Pb2CrOsO6 in R-3, no. 148 / r2SCAN+rVV10 / energy of formation: -1.55 eV per atom
NiWO4 in P-421m / r2SCAN+U / energy of formation: -1.90 eV per atom [experiment: NiWO4 (P2/c): formation enthalpy -1127 kJ/mol]